Calculated properties

## Sc2AlN3 in No. 139, biaxial ε∥ = -1.2%, (110) plane
DFT (PBE) results
remark: without LO-TO splitting
highest phonon wavenumber at q = 0 (without LO–TO splitting): 721 cm^-1

## ordered Sn0.5Ge0.5N in No. 160
PET-OMat-S (machine-learned potential) results
remark: without LO-TO splitting
highest phonon wavenumber at q = 0 (without LO–TO splitting): 776 cm^-1

## GeSi2N4 in No. 74, (001) plane strained biaxially by +1.6%, remaining dimensions unchanged
GFN1-xTB (tight binding) results
remark: without LO-TO splitting
highest phonon wavenumber at q = 0 (without LO–TO splitting): 707 cm^-1

## ordered W0.5Mo0.5 in No. 67, biaxial ε∥ = -2%, (010) plane
MACE-MPA-0 (machine-learned potential) results
remark: without LO-TO splitting
highest phonon wavenumber at q = 0 (without LO–TO splitting): 255 cm^-1

## GaAl2PAs2 in No. 156, biaxial ε∥ = +1.5%, (0001) plane
DFT (PBE) results
remark: without LO-TO splitting
highest phonon wavenumber at q = 0 (without LO–TO splitting): 416 cm^-1

## SnWO5 in No. 38
MACE-MPA-0 (machine-learned potential) results
remark: without LO-TO splitting
highest phonon wavenumber at q = 0 (without LO–TO splitting): 838 cm^-1

## ordered PbSe0.25S0.75 in No. 221, biaxial ε∥ = +2.4%, (001) plane
PET-OMat-S (machine-learned potential) results
remark: without LO-TO splitting
highest phonon wavenumber at q = 0 (without LO–TO splitting): 107 cm^-1

## NiIn2 in Fm-3m
PET-OMat-S (machine-learned potential) results
remark: without LO-TO splitting
highest phonon wavenumber at q = 0 (without LO–TO splitting): 166 cm^-1

## Ga6AsSb5 in No. 156
SevenNet-0 (machine-learned potential) results
remark: without LO-TO splitting
highest phonon wavenumber at q = 0 (without LO–TO splitting): 196 cm^-1

## Co3Cu4Pt in No. 156
SevenNet-0 (machine-learned potential) results
remark: without LO-TO splitting
highest phonon wavenumber at q = 0 (without LO–TO splitting): 247 cm^-1

## MoSTe in No. 160
rVV10 results
remark: without LO-TO splitting
highest phonon wavenumber at q = 0 (without LO–TO splitting): 390 cm^-1

## MgZnSn2O6 in R3
DFT-LDA results
remark: without LO-TO splitting
highest phonon wavenumber at q = 0 (without LO–TO splitting): 629 cm^-1

## half-Heusler HfPtGe
DFT (PBE) results
remark: without LO-TO splitting
highest phonon wavenumber at q = 0 (without LO–TO splitting): 176 cm^-1

## MgAuAl in No. 216
DFT (PBE) results
remark: without LO-TO splitting
highest phonon wavenumber at q = 0 (without LO–TO splitting): 253 cm^-1

## ordered Si0.5Ge0.5 in No. 156, biaxial ε∥ = +1.6%, (0001) plane
PET-OMAD-S (machine-learned potential) results
remark: without LO-TO splitting
highest phonon wavenumber at q = 0 (without LO–TO splitting): 459 cm^-1
measured: Si0.5Ge0.5 (diamond-type random alloy, Fd-3m): highest zone-centre phonon 490 cm⁻¹ (film, 300 K, Raman scattering)

## wurtzite InP in No. 186
DFT (PBE) results
remark: without LO-TO splitting
highest phonon wavenumber at q = 0 (without LO–TO splitting): 314 cm^-1
measured: InP (zinc blende (B3), F-43m): highest zone-centre phonon 306.9 cm⁻¹ (confocal micro-Raman)